Within vdW-DF2, RbBiGeS4 (space group P21/c) is found to have an a-axis length of 6.933 angstrom, a b-axis length of 7.114 angstrom, a c-axis lattice parameter of 18.219 angstrom and a unit-cell angle β of 108.23 degrees.

CsAg5Te3 (space group P42/mnm) was studied in revPBE+D3, where its a-axis length equals 14.432 angstrom and its c-axis lattice parameter equals 4.474 angstrom. In the lab, it shows a = 14.672, c = 4.601 Å (diffraction).